DFT results

formula & symmetry & system & experiment & theory & remark & result \\
\hline
ordered Hg$_{0.375}$Zn$_{0.625}$S$_{0.625}$Se$_{0.375}$ & P3m1 & -0.5% biaxial strain parallel to (0001) & - & r²SCAN & - & energy relative to the unstrained cell 0.414 meV/atom; mean in-plane stress, positive in tension -0.532 GPa \\
C$_{4}$H$_{5}$N$_{3}$O$_{2}$ & P1 & under uniaxial strain of +1% in the [010] direction & - & r2SCAN+D3(BJ) & - & calculated band gap 2.5 eV \\
HfMn$_{3}$Li$_{8}$ & P3m1 & - & - & PBEsol+DMFT & not the ground state & largest lasting moment of a d shell in the paramagnet 3.887 μB; largest instantaneous moment of a d shell 3.925 μB \\
IrPd$_{2}$ & Pnma & - & - & PET-OMat-S (machine-learned potential) & - & formation energy 0.1 eV/atom \\
Mg$_{3}$Hg$_{3}$Se$_{4}$Te$_{2}$ & P3m1 & at 2 GPa & - & SG4 & - & volume 28 Å³/atom \\
PbZrSn$_{2}$O$_{7}$ & P2$_{1}$/m & - & - & HSE & - & calculated smallest direct gap 3.951 eV \\
LaCr$_{2}$AlO$_{6}$ & R3 & - & - & GGA-PBEsol & not the ground state & net magnetic moment 0.6 μB/atom \\
V3B4 & Immm & +3% uniaxial strain along [001] & unstrained V3B4 (Immm): volume = 8.52 Å³/atom (diffraction) & r²SCAN & - & volume 9 Å³/atom \\